Formula  Symmetry  System  experimental value  Functional  Remark  Result
MnCo  Pm-3m  -  -  MS1  -  volume 11.4 Å³ per atom
C36H32O4  P-1  P = 2 GPa  -  rVV10  -  theoretical smallest direct gap 3.184 eV
Pt5Au  P-62m  -  -  DFT (PBEsol)  -  bulk modulus 260 GPa
KAlSeS  P1  -  -  TM  doubtful  hole mass (harmonic mean over directions) 1.810 m_e
AuGaSeTe  P-6m2  same cell size and shape as InGaSeTe  -  rev-vdW-DF2  -  density of states within about 0.2 eV of the Fermi level 0.367 states/eV per atom
CsCl-type VRu  -  +2.4% strain applied along the [111] axis  unstrained VRu (Pm-3m): volume = 13.50 Å³/atom (diffraction)  mBEEF  -  volume 13.3 Å³ per atom
Hf2CuAs4  P-4m2  -  -  r2SCAN meta-GGA  -  energy of formation -0.69 eV per atom
CoIn4Cu5  P3m1  -  -  DFT (PBEsol)  -  density of states within about 0.2 eV of the Fermi level 0.564 states/eV per atom; largest spin moment on one atom 1.333 μB